DFT results

the B4 MgSe(11-20) surface (film thickness 6.3 Å) was studied in PBE+D3(BJ), where its electron affinity equals 3.20 eV.

Within PBEsol, Al2BiGa2Sb3 (space group Pmm2, No. 25) is found to have a mean distance from Al to its 4 nearest neighbours of 2.685 Å.

A neutral C vacancy (next to 5 Nb and 1 Ta) in TaNb2C3 (space group I4/mmm) (30-atom cell) was studied in PBE, where its density of states within about 0.4 eV of the Fermi level equals 0.381 states/eV per atom.

Ti_Sc (site 1 of 2) in ordered Sc0.6In0.4N (space group C2/m, No. 12) (16.7% Ti substitution) was studied in SCAN, where its net spin moment of the cell equals 0.905 μB and its largest spin moment on one atom equals 0.631 μB.

Within MACE-MPA-0 (machine-learned potential), barite-type BaO4Se is found to have a volume of 16.7 Å³/atom. When it is measured, the volume is 15.65 Å³/atom (diffraction).

Within PBE, Cu2GaAlO4 (space group Pnnm) is found to have a density of 5.508 g/cm³, a mean distance to the nearest neighbour of 1.900 Å, a lattice constant a of 5.124 Å, a lattice constant b of 11.49 Å, a lattice constant c of 2.949 Å and a mean distance from Ga to its 6 nearest neighbours of 2.008 Å.

A 2D sheet of rhombohedral BN (thickness of 4 layers) was studied in LDA (remark: doubtful), where its ionization energy equals 5.82 eV.

V_Mo^{×} (site 1 of 3) in As4Mo3Nb (space group Pm, No. 6) (-1% biaxial strain in the (001) plane of the ordered structure, 32-atom supercell, referenced to the pure elements) was studied in PBEsol, where its defect formation energy equals 0.89 eV.

TiMoN2 (space group P-6) was studied in RPBE (remark: doubtful), where its density of states within about 0.4 eV of the Fermi level equals 0.227 states/eV per atom.

Within MACE-MPA-0 (machine-learned potential), Al3O6Ti (space group R3, No. 146) is found to have an energy of formation of -3.07 eV/atom.

Within HSE06@PBE, the (001) surface of HfZrO4 (space group P21) (10.5 Å film) is found to have an ionization energy of 4.99 eV.

the B2FeNi(010) surface (space group Pmn21, No. 31) (film thickness 15.3 Å) was studied in revPBE (remark: doubtful), where its work function equals 4.03 eV.

the ordered PbS0.5Se0.5(11-20) surface (space group R-3m, No. 166) (film thickness 8.5 Å) was studied in LAK (remark: doubtful: it includes the strain energy of another functional's geometry), where its surface energy equals 0.23 J/m2.

the CrMoN4W2(010) surface (space group Cm, No. 8) (film thickness 5.7 Å) was studied in PBE (remark: doubtful), where its net moment equals 0.04 μB/atom.

Within PBEsol, ordered Hf0.5Ti0.5SiO4 (space group Imm2, No. 44) is found to have an energy of formation of -2.96 eV/atom.

the MnP-type GeRh(001) surface (film thickness 6.5 Å) was studied in PBE, where its work function equals 4.64 eV.

Li2OS (space group P63mc, No. 186) was studied in r2SCAN (remark: doubtful: it includes the strain energy of another functional's geometry), where its energy of mixing from LiO and LiS in the P63/mmc structure equals 87.00 meV/atom.

A sheet of AgBP2S6 (space group C2) (1 layer) was studied in HSE06@PBE, where its electron affinity equals 4.13 eV.

Within LDA, a 2D sheet of tetragonal BiClO (space group P4/nmm, No. 129) (thickness of 2 layers) is found to have an electron affinity of 5.16 eV.

zinc-blende AlAs (space group F-43m) was studied in PET-MAD-S 1.6+D3(BJ) (machine-learned potential), where its shear modulus (Hill average) equals 40.03 GPa, its Young's modulus (Hill average) equals 100.9 GPa, its elastic constant C11 equals 105.3 GPa, its elastic constant C12 equals 52.57 GPa, its elastic constant C44 equals 52.94 GPa and its Poisson's ratio (Hill average) equals 0.260. Experiment gives AlAs (F-43m) a shear modulus of 44 GPa, a Young's modulus of 116 GPa, a C11 of 120.5 GPa (cubic, 298 K), a C12 of 57 GPa (zincblende, 298 K), a C44 of 57 GPa (zincblende, 298 K) and a Poisson's ratio of 0.27.

ZnSnPAs (space group R3m) was studied in PBE, where its volume equals 24.7 Å³/atom.

Within PBEsol, H_i^{×} in HfN (space group P63/mmc, No. 194) (calculated in a cell of 36 atoms) (remark: doubtful: the average over energy may be far from the value at the Fermi level itself, and can even change the other way) is found to have a density of states within about 0.4 eV of the Fermi level of 0.221 states/eV per atom.

the ordered Zr0.5Ti0.5Si0.5Ge0.5(001) surface (space group P21/m, No. 11) (film thickness 13.6 Å) was studied in PW91, where its computed band gap equals 0.00 eV.

C3Ta2Ti (space group Immm, No. 71) was studied in PET-MAD-S 1.6 (machine-learned potential), where its energy of formation equals -0.89 eV/atom.